## Al4InP2Sb3 [Imm2], +1.5% uniaxial strain along [001], other dimensions held
WC results
m_h* (harmonic average over directions): 0.180 mₑ

## rhombohedral technetium(VI) fluoride [R-3], at 2 GPa
v2-sregTM results
DOS near E_F (about ±0.2 eV): 1.568 states/eV per atom

## Ti3Sn2N5 [C2/m], -3% biaxial strain in the (010) plane
DFT (r2SCAN) results
atomic volume: 11.9 Å3/atom

## tetragonal Ba3GeTe4 [P4/mmm]
DFT (LDA) results
average electron effective mass: 0.19 mₑ

## cubic Zr-Pd-Au-In compound ZrPdAuIn [F-43m], +1% biaxial strain in the (111) plane
MACE-MPA-0 (machine-learned potential) results
atomic volume: 19.2 Å3/atom

## monoclinic Mg2SnGeO6 [C2/m]
hybrid DFT (HSE06) results
cell length a: 9.563 Å
unit-cell parameter b: 2.903 Å
c-axis length: 7.197 Å
density: 5.599 g/cm3
mean distance to the closest neighbouring atom: 1.974 Å
β (conventional cell): 94.32 °

## cubic CsMnO2 (cesium manganese oxide) [Fd-3m]
DFT (LDA) results
net magnetic moment μ: 0.98 μB/atom

## orthorhombic cadmium iron oxide [Imma]
MS1 results
calculated min. direct gap: 0.829 eV
expt.: CdFe2O4 (alloy, Fd-3m): smallest direct gap 2.1 eV (film, 130 nm, optical absorption)

## LaNiSnSi [Cmcm]
SevenNet-0 (machine-learned potential) results
ΔE_f: -0.75 eV/atom

## tetragonal Hf-Co compound Hf2Co [I4/mcm], on the lattice of Ta2Co
DFT (r2SCAN) results
compression modulus: 222 GPa

## monoclinic CdHgZn2S4 (cadmium mercury zinc sulfide) [Pm]
DFT (PBEsol) results
density: 5.407 g/cm3
mean distance to the closest neighbouring atom: 2.369 Å
cell length a: 5.604 Å
unit-cell parameter b: 3.937 Å
c-axis length: 7.964 Å
β (conventional cell): 90.08 °

## triclinic La4Ni3PtO10 (lanthanum nickel platinum oxide) [P-1]
DFT (PBEsol) results
remark: doubtful
atomic volume: 12.5 Å3/atom